crystal & symmetry & system & experimental value & theory & remark & result \\
\hline
Ag5Hf2F13 & P1 & - & - & r²SCAN+rVV10 & - & rigidity modulus 10 GPa; modulus of elasticity 28 GPa \\
Cs2Ba2Mn3TeO12 & P-3m1 & - & - & r²SCAN+U & - & rigidity modulus 17 GPa; modulus of elasticity 48 GPa \\
TiTaMo4 & Cmmm & - & - & DFT (r2SCAN) & - & mass per unit volume 10.60 g/cm3; decomposition energy (negative if stable) -5 meV/atom; cohesive energy 6.03 eV atom⁻¹; DOS(EF) 0.52 per eV per atom \\
Fe2NiGa & F-43m & - & Fe2NiGa (Fm-3m): volume = 12.07 Å³/atom (diffraction) & DFT (r2SCAN) & - & cell volume per atom 12 Å³ per atom \\
La2HgTiO6 & P21/c & - & - & hybrid DFT (HSE06) & - & computed direct gap Eg^dir 3.85 eV; computed electronic band gap Eg with SOC included 3.48 eV \\
ordered Cs0.5Rb0.5ScO2 & P-6m2 & - & - & r²SCAN+rVV10 & - & cell volume per atom 15 Å³ per atom \\
HfMo2O6 & P21/c & - & - & DFT (r2SCAN) & - & B0 261 GPa \\
La2NSeF & P21/m & - & - & DFT (r2SCAN) & - & cell volume per atom 22 Å³ per atom \\
Ni3GeBi & P-6m2 & (0001) surface & - & DFT (r2SCAN) & on the Ni side of (0001), next to Ni & H2 dissociation barrier relative to the adsorbed molecule at the r2SCAN level 0.54 eV; transition-state energy ETS for dissociative adsorption of H2 (r²SCAN) -0.02 eV; H2 dissociated-state energy with the fragments next to each other (r2SCAN meta-GGA) -0.10 eV \\
Ag15HgMoO4(AsO4)(SO4)2Te4 & P1 & - & - & DFT (r2SCAN) & - & cell volume per atom 17 Å³ per atom \\
SrLaAlTiO6 & R3 & - & - & hybrid DFT (HSE06) & - & total magnetic moment per atom 0.0 μB per atom \\
ordered Sb2Te0.5Se2.5 & Pmn21 & (021) slab & - & r²SCAN+rVV10 & - & γ_surf 0.3 J m⁻² \\